Simulation summary

DFT-r2SCAN gives MnIrPt6 (I4/mmm) a density of states N(E) averaged over approximately EF ± 0.4 eV of 0.982 states/eV per atom and a highest spin moment of any atom of 4.274 Bohr magnetons.

PBEsol+SOC predicts that MoCo2Ni (P4/mmm) (remark: doubtful: the average over energy may be far from the value at the Fermi level itself, and can even change the other way) has a density of states N(E) averaged over approximately EF ± 0.2 eV of 0.832 states/eV per atom.

DFT (LDA) gives Y2Pd2In (P4/mbm) a density of states N(E) averaged over approximately EF ± 0.2 eV of 0.525 states/eV per atom.

optB88-vdW gives C22H12N2O2S (P-1) (at 1 GPa) (remark: doubtful) a hole effective mass (harmonic mean over directions) of 6.031 mₑ.

DFT-HSE06 gives Zr6FeCd5 (Immm) a density of states N(E) averaged over approximately EF ± 0.4 eV of 0.436 states/eV per atom.

MS-B86bl gives Mn3CoRuGe3 (P6322) (remark: doubtful: it includes the strain energy of another functional's geometry) an E_f of -0.19 eV per atom.

DFT-r2SCAN gives W8Re (I4/mmm) (using the Nb8Re cell parameters) a c33 of 395.2 GPa, a c44 of 113.1 GPa, a VRH Poisson's ratio of 0.250, a polycrystalline longitudinal sound velocity of 4.578 km s⁻¹, a transverse acoustic velocity vT in polycrystalline form of 2.644 km s⁻¹ and an elastic Debye temperature θD of 336.3 K.

DFT (LDA) gives Mg3SeTe2 (I-4m2) a c33 of 51.36 GPa, a c44 of 18.18 GPa, a VRH Poisson's ratio of 0.361, a polycrystalline longitudinal sound velocity of 4.068 km s⁻¹, a transverse acoustic velocity vT in polycrystalline form of 1.897 km s⁻¹ and an elastic Debye temperature θD of 204.2 K.

DFT-r2SCAN predicts that Co5Ge (P-3m1) (at 5 GPa) has a cell parameter a of 3.965 Å, a unit-cell parameter c of 4.872 Å, a theoretical density of 9.194 g cm⁻³, a mean NN distance of 2.403 Å, a minimum distance from Ge to its nearest neighbors of 2.424 Å and a maximum first-shell Ge–neighbour separation r_max of 2.436 Å.

DFT-HSE06 gives MoB (I41/amd) (+3% uniaxial strain along [001]) an atomic volume of 10.3 A^3/atom. Experiment gives unstrained MoB (I41/amd) a volume of 10.23 Å³/atom (diffraction).

rVV10 predicts that alpha′-CoFe (under uniaxial strain of +1.6% in the [001] direction, other dimensions fixed) has a density of states N(E) averaged over approximately EF ± 0.2 eV of 0.810 states/eV per atom, a mean Fermi velocity ⟨vF⟩ of 3.678 10⁵ m/s, a degree of spin polarisation around EF of -60.64 %, a highest spin moment of any atom of 2.801 Bohr magnetons, a magnetocrystalline anisotropy energy (positive for an easy axis) of 0.018 meV per atom and a magnetocrystalline anisotropy constant K (K > 0 for an easy axis) of 0.247 MJ/m³. Experiment gives unstrained Fe0.5Co0.5 (alloy) a magnetic anisotropy constant of -0.0068 MJ/m³ (293 K, K1). Experiment gives unstrained CoFe (Pm-3m) an ordered moment of 2.9 μB (for Fe).

DFT-PBEsol predicts that Rh5Ni (P4/mmm) has an E_f of 0.02 eV per atom.

MACE-MPA-0 (machine-learned potential) gives VCrPt6 (P-6m2) (remark: without LO-TO splitting) an ω_max(Γ) of 180 cm-1.

DFT-r2SCAN predicts that MoIr3 (P63/mmc) (-1.5% biaxial strain in the (0001) plane) has an out-of-plane strain ε⊥ for the (0001) orientation of 0.945 %.

MACE-MPA-0 (machine-learned potential) gives Pd4Cd3Al (I4/mmm) a c44 of 60.51 GPa, a VRH Poisson's ratio of 0.364, a polycrystalline longitudinal sound velocity of 3.983 km s⁻¹, a transverse acoustic velocity vT in polycrystalline form of 1.844 km s⁻¹ and an elastic Debye temperature θD of 241.3 K.

evGW0@r2SCAN predicts that Na2ZnSnSe4 (I-42m) (at 1 GPa) has a calculated band gap of 3.00 eV.